First-principles data

rhombohedral SrHfP2 in R-3m, rhombohedral by r²SCAN -> free path beyond which half of the heat is carried at 300 K by the Boltzmann equation in r2SCAN 27.3 nm, share of the heat-carrying phonons' scattering that is by four-phonon collisions at 300 K by the Boltzmann equation in r2SCAN 8.0 %, rise in the lattice thermal conductivity in r2SCAN at 300 K with one isotope of each element 1.51 %
cubic Ho3SnN in Pm-3m, cubic, wavelength: 633, thickness: 10 by PBEsol, from the optical spectrum -> plasma energy of the free electrons 4.27 eV
HfTiSb in I4/mmm by r²SCAN -> magnetic moment 0.00 μB per atom
δ-AuSn in P6_3/mmc, hexagonal by r²SCAN -> spin polarisation of the current, negative for the minority spin 0.00 %, lowest plasma frequency of any direction 6.72 eV, highest plasma frequency of any direction 7.65 eV, resistivity times mean free path 11.3 10⁻¹⁶ Ω m², resistivity times mean free path, along the best axis 10.5 10⁻¹⁶ Ω m², resistivity times mean free path, along the worst axis 13.4 10⁻¹⁶ Ω m²
trigonal Te in P3_121, trigonal by r2SCAN+rVV10, at 300 K with vibrations -> volume at 300 K with vibrations by r2SCAN 34.88 Å³ per atom; vs measured: volume 33.94 Å³/atom (diffraction)
tetragonal ZnBeO2 in I-42d, tetragonal by HSE06 -> computed band gap 4.55 eV
orthorhombic Nb3GaN in Cmcm, orthorhombic by isotropic Eliashberg theory in r2SCAN -> superconducting temperature by isotropic Eliashberg theory 3.1 K
normandite (NaCaMnTiSi2O8F) by r2SCAN+U -> free path beyond which half of the heat is carried at 300 K by the Boltzmann equation in r2SCAN+U 21.0 nm, share of the heat-carrying phonons' scattering that is by four-phonon collisions at 300 K by the Boltzmann equation in r2SCAN+U 12.0 %